First-principles data

titanium mononitride, under uniaxial strain of +2% in the [001] direction, other dimensions fixed | PET-OMat-S (machine-learned potential) (remark: without LO-TO splitting) | maximum zone-center phonon frequency (no LO-TO splitting) 483 cm-1
Al2 N1 P1 in #160, +0.5% [11-20] uniaxial strain | PBE+D3 | calculated bandgap energy 0.00 eV
Co1 Cu1 Ge1 Si1 in #6, under uniaxial strain of +1.6% in the [010] direction, other dimensions fixed | DFT-PBE | D(E) averaged from about 0.2 eV below to about 0.2 eV above EF 0.357 states/eV per atom | E_strain 1.876 meV atom⁻¹ | applied uniaxial stress (σ > 0 for tension) 2.394 GPa
HfTi2ZrO8 in Pmmm | DFT-PBE | calculated lowest direct band-gap energy E_dir 2.080 eV
molybdenum in #225 | PET-MAD-S 1.6 (machine-learned potential) | structural energy difference ΔE relative to the bcc phase 496.2 meV atom⁻¹
Pd in Fm-3m, -3% biaxial strain in the (001) plane, other dimensions held | MEAM (force field) | E_strain 38.16 meV atom⁻¹ | ⟨σ∥⟩ (tension positive) -15.16 GPa
zinc(II) oxide, +2% [11-20] uniaxial strain | DFT-PBE | cell volume per atom 12.5 Å³/atom; vs measured: unstrained ZnO (P63mc): volume 11.90 Å³/atom (293 K, diffraction)
Pt1 Si4 Ta3 in #6 | DFT-PBE | D(E) averaged from about 0.2 eV below to about 0.2 eV above EF 0.501 states/eV per atom
CuZn2ScSe4 in I-42m | DFT-PBE | a-axis lattice constant 5.720 angstrom | unit-cell parameter c 11.78 angstrom | ρ_calc 4.782 g cm⁻³ | mean nearest-neighbor separation 2.475 angstrom | minimum first-shell distance around Zn 2.488 angstrom | d_max from Zn to its first coordination shell 2.488 angstrom
Ag1 Cl2 Na1 in #38 | DFT-PBEsol | directional harmonic mean hole mass ⟨1/mh*⟩⁻¹ 1.465 m_0
PbSc2HfO6 in P4/mmm | DFT-PBE | ρ_calc 7.398 g cm⁻³ | mean nearest-neighbor separation 2.144 angstrom | a-axis lattice constant 3.944 angstrom | unit-cell parameter c 8.249 angstrom | average distance from the Pb site to its 4 nearest neighbors 2.789 angstrom
Mo2 Re1 S8 Ta1 in #25, biaxial ε∥ = -1%, (010) plane | PBE+D3(BJ) | cell volume per atom 17.2 Å³/atom